First-principles data

Q: What does rev-vdW-DF2 give for NbS$_{3}$Te$_{3}$W$_{2}$ (Cm)?
A: The density of states N(E) averaged over approximately E$_{F}$ ± 0.4 eV is 0.362 states/eV per atom.

Task: estimate the vdW-DF-cx result for ScNi5 (P6/mmm).
Answer: magnetic moment 0.21 μB per atom

Task: estimate the HSE result for Cd$_{3}$Hg$_{2}$Mg$_{2}$S$_{8}$Zn (Pm).
Answer: ΔE$_{f}$ -0.83 eV/atom

Q: What does GGA-PBEsol give for the point defect Mo$_{Y}$ (12-fold site) in Si$_{3}$Y (I4/mmm) (1 in 8)?
A: The density of states N(E) averaged over approximately E$_{F}$ ± 0.4 eV is 0.440 states/eV per atom.

Q: What does PET-OMat-S (machine-learned potential) give for the (11-20) surface plane of BiHSrZn (P3m1) (11.2 Å film)?
A: The surface energy is 0.44 J/m^2.

Q: What does HSE give for Na substituting for Hf in HfNb2C2 (C2/m) (1 in 7)?
A: The substitutional energy is 4.89 eV.

Q: What does HSE give for the (110) surface plane of Fe$_{4}$Hf$_{5}$Mo (P4/mmm) (4.4 Å film)?
A: The density of states N(E) averaged over approximately E$_{F}$ ± 0.2 eV is 0.696 states/eV per atom.

Task: estimate the LDA result for BaZrO3 (I4/mcm).
Answer: calculated width of the largest electronic gap close to E$_{F}$ 3.275 eV and calculated energy separation between the highest filled and lowest empty states 3.275 eV
In the lab, BaZrO3 (perovskite, Pm-3m) shows a band gap of 5.0 eV (powder, optical spectroscopy).

Q: What does PET-OMat-S (machine-learned potential) give for the (110) surface plane of CuPd$_{4}$ (I4/mmm) (3.9 Å film)?
A: The surface energy is 1.51 J/m^2.

Q: What does HSE give for the (110) surface of CuAu5Sn4 (I4) (11.8 Å film)?
A: The vacuum work function is 4.30 eV.

Task: estimate the r²SCAN result for Si substituting for Sb (next to 3 Al and 1 Ga) in Ga3Al5As6Sb2 (Cm) (1 in 6).
Answer: calculated energy separation between the highest filled and lowest empty states 0.000 eV

Q: What does r²SCAN+rVV10 give for Co3Ag2PdSb6 (R-3)?
A: The density of states N(E) averaged over approximately E$_{F}$ ± 0.4 eV is 0.594 states/eV per atom and the formation energy referenced to the P-3m1 phases of CoPdSb$_{2}$ and CoAgSb$_{2}$ is 8.325 meV atom⁻¹.

Task: estimate the GGA-PBEsol result for the point defect Si$_{Ga}$ (4-fold site) in FeGa$_{4}$Sr (Pmma) (1 in 16) (remark: doubtful: a label or description may not fit the structure that was computed).
Answer: total spin magnetic moment of the cell 1.227 Bohr magnetons

Task: estimate the HSEsol result for the neutral point defect v$_{Cu}$ in Au$_{5}$Cu (P-62m) (36-atom cell).
Answer: density of states N(E) averaged over approximately E$_{F}$ ± 0.4 eV 0.280 states/eV per atom

Q: What does GGA-PBEsol give for the point defect Sb$_{Al}$ in Al$_{2}$MgO$_{4}$ (I4$_{1}$/amd) (1 in 8)?
A: The substitutional energy is 7.05 eV.

Task: estimate the DD-PBE0 result for the point defect Co$_{In}$ in InP (1 in 16) (remark: doubtful).
Answer: calculated width of the largest electronic gap close to E$_{F}$ 0.647 eV and total spin magnetic moment of the cell 2 Bohr magnetons
Experiment gives undoped InP (sphalerite, F-43m) a band gap of 1.35 eV (at Γ).

Q: What does HSE give for a slab model of the (100) surface of Ag$_{8}$Au$_{3}$ (about 9 Å thick ({510} on the underlying cubic axes), with Zn for the outermost Ag)?
A: The density of states N(E) averaged over approximately E$_{F}$ ± 0.2 eV is 0.229 states/eV per atom.

Q: What does r²SCAN give for a neutral Mo vacancy in WTiMo2Se8 (Imm2) (24-atom cell)?
A: The density of states N(E) averaged over approximately E$_{F}$ ± 0.4 eV is 0.424 states/eV per atom.

Q: What does r²SCAN give for the (11-20) surface plane of AlN$_{2}$SiTi$_{4}$ (P-6m2) (5.9 Å film)?
A: The mean nearest-neighbour distance is 2.146 Å, the film thickness (nucleus to nucleus) is 4.809 Å and the shortest nearest-neighbor distance is 1.913 Å.

Q: What does GGA-PBEsol give for SrAgBi (F-43m)?
A: The volume is 29.4 Å3/atom.
In experiments on SrAgBi (P63/mmc), the volume is 29.10 Å³/atom (diffraction).

Task: estimate the HISS result for AgF$_{6}$Te (P-31c) (remark: doubtful: this method may have relaxed the cell to another structure than the given one).
Answer: density of states N(E) averaged over approximately E$_{F}$ ± 0.4 eV 0.216 states/eV per atom

Q: What does GGA-PBEsol give for the (111) surface plane of HoTl$_{3}$ (Pm-3m) (8.1 Å film)?
A: The magnetic moment is 0.87 μB per atom.

Q: What does GGA-PBEsol give for the (010) surface plane of Cu$_{3}$InO$_{2}$ (Cmce) (11.0 Å film)?
A: The ionization energy is 4.80 eV.

Q: What does SOGGA give for the (10-10) surface plane of GaHf$_{6}$P$_{2}$ (P-62m) (6.2 Å film)?
A: The density of states N(E) averaged over approximately E$_{F}$ ± 0.2 eV is 1.371 states/eV per atom.

Q: What does SG4 give for the point defect Hf$_{Ta}$ (site 3 of 3) in MoTa$_{5}$W$_{4}$ (P4/mmm) (1 in 20)?
A: The density of states N(E) averaged over approximately E$_{F}$ ± 0.4 eV is 0.802 states/eV per atom.

Task: estimate the r²SCAN result for the point defect Zr$_{Ta}$ in Au$_{5}$Ta (Amm2) (1 in 6).
Answer: substitutional energy -1.52 eV

Q: What does r²SCAN give for CoHfSi$_{3}$ (Cmmm)?
A: The calculated band-gap energy is 0.00 eV.

Task: estimate the GGA-PBEsol result for Ag$_{2}$Al$_{2}$Cu (Imm2).
Answer: Debye temperature from elastic wave velocities 296.0 K

Task: estimate the PET-OMat-S (machine-learned potential) result for the (010) surface plane of Pb$_{4}$Se$_{2}$SnTe$_{3}$ (Imm2) (12.6 Å film).
Answer: surface energy 0.08 J/m^2

Task: estimate the r²SCAN result for As substituting for Si (5-fold site) in La2Pt4CuSi3 (C222) (1 in 9).
Answer: density of states N(E) averaged over approximately E$_{F}$ ± 0.4 eV 0.456 states/eV per atom

Q: What does HSE give for the (100) surface plane of CoFeZn (I4mm) (11.4 Å film)?
A: The calculated band-gap energy is 0.00 eV.

Q: What does r²SCAN+rVV10 give for the neutral point defect N$_{i}$ in Al$_{4}$CrHf (Pmma) (24-atom cell, from the pure elements)?
A: The E$_{form}$ is -1.30 eV.